Computed values

compound; space group; system; functional; remark; result; experiment
L12 NbRh3; -; -; r2SCAN meta-GGA; -; volume per atom 14.4 Å^3/atom; volume 14.34 Å³/atom (diffraction)
Mo2O13V4; P1; -; r²SCAN+U; -; "crystallographic density D_x 4.25 g/cm3; decomposition energy ΔE_d (compound minus competing phases) 101 meV per atom"; -
Fe6NbSb4Ti3; Cmm2; -; r2SCAN meta-GGA; -; "crystallographic density D_x 8.03 g/cm3; decomposition energy ΔE_d (compound minus competing phases) 131 meV per atom; atomization energy per atom 4.36 eV atom⁻¹; density of states at the Fermi level 0.35 per eV per atom"; -
C4Mn3V3(001); C2/m; -; r2SCAN meta-GGA; -; surface formation energy 1.42 J m⁻²; -
Ca2O5Sc2; Pnma; -; r2SCAN meta-GGA; -; "crystallographic density D_x 3.40 g/cm3; decomposition energy ΔE_d (compound minus competing phases) 83 meV per atom; atomization energy per atom 6.44 eV atom⁻¹"; -
Lu2O6Ru; I4/mmm; -; r2SCAN meta-GGA; -; ΔH_f -2.30 eV atom⁻¹; -
In3O5; P-1; -; r2SCAN meta-GGA; -; volume per atom 13.7 Å^3/atom; -
AgCo2InTe6; P1; -; r²SCAN+rVV10; -; volume per atom 26.5 Å^3/atom; -
GeO2Ti2; P1; -; r2SCAN meta-GGA; -; ΔH_f -2.21 eV atom⁻¹; -
Al2N2O3ScY; Cmcm; -; r2SCAN meta-GGA; -; compression modulus 211 GPa; -
AsPSr3; R3c; -; HSE06 hybrid DFT; -; calculated electronic band gap 1.58 eV; -
Sr2TiSiO6; P1; -; the learned potential PET-MAD, at its own relaxed structure and not DFT's; -; "equilibrium volume predicted by a machine-learned interatomic potential 12.55 Å^3/atom; formation energy ΔE_f with structures relaxed and evaluated by a machine-learned interatomic potential -3.277 eV atom⁻¹; MLIP energy above competing phases (MLIP-relaxed structures) 102 meV per atom"; -
CuIrO3; P2_12_12; -; r2SCAN meta-GGA; -; ΔH_f -0.71 eV atom⁻¹; -
BHf2; C2/m; -; r2SCAN meta-GGA; -; "crystallographic density D_x 12.37 g/cm3; decomposition energy ΔE_d (compound minus competing phases) 68 meV per atom; atomization energy per atom 6.77 eV atom⁻¹; density of states at the Fermi level 0.42 per eV per atom"; -
TiSbO2; Cmc21; -; r²SCAN+U+rVV10; -; "crystallographic density D_x 5.49 g/cm3; decomposition energy ΔE_d (compound minus competing phases) 51 meV per atom; density of states at the Fermi level 0.20 per eV per atom"; -
AlFeH6Na; F-43m; -; r2SCAN meta-GGA; the crystal is unstable; average energy required to remove all H2 -0.19 eV per molecule; -
BeSi2Y2; Cmcm; -; r2SCAN meta-GGA; the magnetic order is undecided; net spin moment 0.00 μB per atom; -
ZrTcO4; P2/c; -; a test of r²SCAN's magnetic order (no splitting calculated); not an altermagnet; HSE06 mean altermagnetic band splitting 0.000 eV; -
Fe15Pd(211); Pm-3m; -; r2SCAN meta-GGA; -; surface formation energy 2.51 J m⁻²; -
AsNb2Sn2Zr3; I4/m; -; r2SCAN meta-GGA; -; net spin moment 0.00 μB per atom; -
AsFeSe2Ti; Pm; -; r²SCAN+rVV10; -; ΔH_f -0.75 eV atom⁻¹; -
BaGe2N5Nb; P2_1/c; -; r2SCAN meta-GGA; -; volume per atom 15.1 Å^3/atom; -
BiFeMoO7Y(110); Cc; -; r²SCAN+rVV10; -; surface formation energy 0.95 J m⁻²; -
GaO2Sn; C2/m; -; r²SCAN+rVV10; -; ΔH_f -1.66 eV atom⁻¹; -
AlB4Ti; Immm; -; r2SCAN meta-GGA; -; ΔH_f -0.53 eV atom⁻¹; -
AlGe; Cmcm; -; r2SCAN meta-GGA; -; ΔH_f 0.01 eV atom⁻¹; -
FeGaGe2; R-3m; -; r2SCAN meta-GGA; -; volume per atom 18.8 Å^3/atom; -
KFeSiO4; Cc; start: r²SCAN; DFT (r²SCAN); -; r2SCAN mean-field band gap underlying one-shot GW 2.72 eV; -
La6Ni23; Fm-3m; -; r2SCAN meta-GGA; the magnetic order is undecided; net spin moment 0.18 μB per atom; -
Sc4Si3; C2/c; -; r2SCAN meta-GGA; -; volume per atom 19.1 Å^3/atom; -
La3MnO3PTe; P4/nmm; -; HSE06 hybrid DFT; -; "calculated minimum direct band gap 1.93 eV; crystallographic density D_x 6.06 g/cm3; decomposition energy ΔE_d (compound minus competing phases) 0 meV per atom"; -
HgMgTe4Zn2; I-42m; -; r²SCAN+rVV10; -; ΔH_f -0.55 eV atom⁻¹; -